First-principles data

tetragonal GaAl2F9 (space group P4/mmm, no. 123), uniaxially strained by -1% along [110] | vdW-DF-C09 | calculated smallest direct gap 5.663 eV
tetragonal LuBi2O4Cl (space group P4/mmm, no. 123) | HSE06@PBE | calculated smallest direct gap 2.867 eV
trigonal Mg2ZnO3 (space group P-3m1, no. 164), (11-20) plane strained biaxially by -0.5% | PBEsol+D3 | mean electron mass 0.31 m_e
orthorhombic Fe6Co5Ni (space group Pmmm, no. 47), uniaxially strained by +1.6% along [010] | vdW-DF-cx | density of states within about 0.4 eV of the Fermi level 0.893 states/eV per atom | spin polarisation near the Fermi level -64.26 % | largest spin moment on one atom 2.800 μB
Au3Zn (space group R-3m) | LDA | density of states within about 0.2 eV of the Fermi level 0.286 states/eV per atom | mean Fermi velocity 10.36 10⁵ m/s
rhombohedral Zr2OsCo3 (space group R-3m, no. 166) | r²SCAN | density of states within about 0.2 eV of the Fermi level 0.778 states/eV per atom | spin polarisation near the Fermi level -5.60 % | largest spin moment on one atom 1.479 μB
rhombohedral Mg4ZnSb (space group R-3m, no. 166) | PET-OMAD-S (machine-learned potential) | bulk modulus 40 GPa
monoclinic Ga5AlAs6 (space group Cm, no. 8) | PBE0@PBE | calculated smallest direct gap 1.877 eV
orthorhombic Pb3Hf3N8 (space group Imm2, no. 44) | LDA | calculated band gap 0.00 eV
tetragonal Bi2FeAlO6 (space group P4/mmm, no. 123), under an applied pressure of 1.5 GPa | optB88-vdW (remark: doubtful) | net moment 0.15 μB/atom
W3VS7Se (space group P3m1) | PBE+D3(BJ) | volume 17.5 Å³/atom
monoclinic SnGe2 (space group C2/m, no. 12), (001) plane strained biaxially by +1% | GGA-PBEsol | volume 26.9 Å³/atom
B2 MnHg | GGA-PBE (remark: not the ground state) | density of states within about 0.2 eV of the Fermi level 0.845 states/eV per atom | mean Fermi velocity 4.104 10⁵ m/s | spin polarisation near the Fermi level -62.21 % | largest spin moment on one atom 3.777 μB; vs experiment: ordered moment = 3.7 μB (powder, for Mn, neutron diffraction)
trigonal Ga4TeSe2S (space group P3m1, no. 156) | LDA | volume 24.0 Å³/atom
rhombohedral In2Ga3P5 (space group R3m, no. 160) | PET-OMat-S+D3(BJ) (machine-learned potential) (remark: without LO-TO splitting) | top optical phonon 381 cm-1
monoclinic RbMg4LaAs4 (space group P2/m, no. 10) | MACE-MPA-0 (machine-learned potential) | shear modulus (Hill average) 29.12 GPa | Young's modulus (Hill average) 72.76 GPa
tetragonal HfSiS4 (space group I-4m2, no. 119), under an applied pressure of 5 GPa | GGA-PBEsol | volume 20.8 Å³/atom
rhombohedral CoNi3Si4 (space group R3, no. 146), (0001) plane strained biaxially by -1.5% | GGA-PBEsol | strain normal to the (0001) plane 1.416 %
IrPdSi2 (space group Pmc21) | PET-OMat-S (machine-learned potential) | shear modulus (Hill average) 79.95 GPa | Young's modulus (Hill average) 208.5 GPa | Poisson's ratio (Hill average) 0.304 | longitudinal speed of sound in a polycrystal 5.332 km/s | transverse speed of sound in a polycrystal 2.830 km/s | elastic Debye temperature 383.9 K
In5AlP4As2 (space group P3m1), -3% biaxial strain in the (0001) plane | MACE-MPA-0 (machine-learned potential) | volume 25.4 Å³/atom
hexagonal BiBr3 (space group P6322, no. 182), (0001) plane strained biaxially by -3% | LDA | calculated band gap 1.84 eV
tetragonal SrTiO3 (space group P4mm, no. 99), (001) plane strained biaxially by +1.6% | GGA-PBE (remark: doubtful: the cell's symmetry or starting geometry may have kept it from a lower structure) | mean in-plane stress, positive in tension 4.747 GPa
zinc-blende AlP (space group F-43m), at 6 GPa | r²SCAN+D3(BJ) | mean electronic relative permittivity 7.326 | long-wavelength refractive index (mean over directions) 2.707 | birefringence (extraordinary less ordinary index) 0.000; vs experiment: AlP (sphalerite, F-43m) at ambient pressure: electronic permittivity = 7.5 (derived from refractive index measurements); AlP (zincblende, F-43m) at ambient pressure: refractive index = 3 (298 K)
AlN (space group F-43m), on the lattice of GaN | GGA-PBEsol | static permittivity 9.4; vs experiment: AlN (F-43m): static permittivity = 8.07 (film, from the ellipsometric dielectric function)
monoclinic Zn2Hg2S2TeSe (space group Pm, no. 6), (001) plane strained biaxially by -0.5% | GGA-PBE | longest distance from S to its first shell of neighbours 2.616 Å | strain normal to the (001) plane 0.461 %
Co2ZrSnH6 (space group Amm2), no spin | r²SCAN (remark: doubtful: it includes the strain energy of another functional's geometry) | energy relative to the ferromagnetic start 189.2 meV per Co atom
tetragonal CaPbTi2O6 (space group P4mm, no. 99), uniaxially strained by -0.75% along [110] | GGA-PBEsol | calculated smallest direct gap 2.267 eV
WO3 (space group Pm-3m), +1.6% biaxial strain in the (001) plane | GW (G0W0@LDA) | calculated band gap 1.06 eV; vs experiment: unstrained WO3 (P21/c): band gap = 2.7 eV (indirect)
rhombohedral MgHfO3 (space group R3c, no. 161) | GGA-PBE | volume 11.6 Å³/atom
hexagonal CrTi6C4Ge (space group P-6m2, no. 187) | PET-OMat-S (machine-learned potential) (remark: without LO-TO splitting) | top optical phonon 666 cm-1
monoclinic ZrNb5 (space group P2/m, no. 10), uniaxially strained by -0.75% along [010] | GGA-PBE | lattice constant a 2.943 Å | lattice constant b 4.633 Å | lattice constant c 8.262 Å | density 8.193 g/cm³ | mean distance to the nearest neighbour 2.839 Å | shortest distance from Zr to its first shell of neighbours 2.943 Å
ferroelectric NaNO2, uniaxially strained by +1.6% along [010] | GGA-PBE | energy relative to the unstrained cell 0.567 meV/atom | uniaxial stress, positive in tension 0.806 GPa